Simulation summary

| Formula | Space group | System | Theory | Remark | Result | lab value |
|---|---|---|---|---|---|---|
| orthorhombic lanthanum tantalate | - | applied [100]–[010] shear of +1.5% | DFT-PBEsol | - | electron band mass 1.48 m_e | - |
| sphalerite zinc telluride | - | under biaxial strain of +1.5% in the (001) plane | DFT-PBE | - | E(ε) − E(0) 1.864 meV per atom; avg. in-plane stress (+ = tension) 0.887 GPa | - |
| cobalt chloride (CoCl2) | - | free-standing 2D crystal, in-plane strain: +3.6%, biaxial | DFT-PBE | - | lowest zone-centre optic mode frequency (negative when imaginary) 145.5 cm^-1 | - |
| TlInP2 | R3m | +1% biaxial strain in the (11-20) plane | DFT-PBE | - | strain along the (11-20) plane normal -0.625 % | - |
| TiMoS4 | P-6m2, No. 187 | - | GFN1-xTB (tight binding) | doubtful: it relaxed to a cell whose proportions differ from the given one's by over 8% | modulus of rigidity (Hill average) 18.71 GPa; E_VRH 50.35 GPa; single-crystal elastic constant C11 139.0 GPa; single-crystal elastic constant C12 49.66 GPa; single-crystal elastic constant C13 15.09 GPa | - |
| Be5Fe2Al4 | C2/m, No. 12 | - | DFT-PBE | - | average volume per atom 11.3 Å³ per atom | - |
| LaGdO2Te | P3m1 | - | MACE-MPA-0 (machine-learned potential) | - | average volume per atom 21.3 Å³ per atom | - |
| SiAsCl | Ima2 | - | PBE+D2 | - | electron band mass 0.62 m_e | - |
| Pt3Se4S2 | R3, No. 146 | under biaxial strain of -1% in the (0001) plane | PBE+D3(BJ) | - | a-axis length 6.357 Å; lattice constant c 14.57 Å; crystal density 9.434 g/cm3; average nearest-neighbour interatomic distance 2.455 Å; minimum first-shell coordination distance d_min of Pt 2.418 Å; longest Pt–neighbour distance in the first coordination sphere 2.518 Å | - |
| cubic perovskite calcium stannate | - | - | DFT (r2SCAN) | - | average volume per atom 13.0 Å³ per atom | volume 10.97 Å³/atom (diffraction) |
| GeBi2Te4 | - | free-standing 2D crystal, -1% uniaxial strain along the shortest lattice vector | DFT-PBE | doubtful | E_vac − E_VBM 4.61 eV | - |
| Y4AsO4Cl | P2/m, No. 10 | +0.5% uniaxial deformation along [010] | DFT (LDA) | - | average volume per atom 16.3 Å³ per atom | - |
| zinc sulfide (ZnS) | P3m1, No. 156 | - | PBE+D3(BJ) | - | average volume per atom 25.9 Å³ per atom | ZnS (10-layer polytype, P63mc): volume 19.76 Å³/atom (diffraction) |
| rock-salt PbSe | Fm-3m | - | r²SCAN+rVV10 | - | average volume per atom 28.8 Å³ per atom | volume 28.45 Å³/atom (120 K, diffraction) |
| rock-salt zirconium nitride | Fm-3m, No. 225 | - | DFT (LDA) | - | ΔEf -2.19 eV atom⁻¹ | formation enthalpy -87 kcal/mol (298 K) |
| HfTiTa2Nb2C6 | P3m1, No. 156 | - | DFT-PBEsol | - | calculated band-gap energy 0.00 eV | - |